DFT results

A15 PtTi3 | PET-OMat-S (machine-learned potential) | cell volume per atom: 16.0 Å³/atom; vs expt.: volume 15.91 Å³/atom (diffraction)
MgCo2Zn3Si2 [P3m1] | MACE-MPA-0 (machine-learned potential) | formation energy from the elements: -0.25 eV per atom